Simulation summary

PET-OMAD-S (machine-learned potential) gives rock-salt MgS (space group Fm-3m) (+2% biaxial strain in the (001) plane) a cell volume per atom of 17.9 Å³ per atom. When unstrained MgS (Fm-3m) is measured, the volume is 17.61 Å³/atom (diffraction).
MACE-MPA-0 (machine-learned potential) predicts that rock salt SrTe (space group Fm3̄m) ((001) in-plane biaxial strain of -0.8%) has a cell volume per atom of 37.4 Å³ per atom.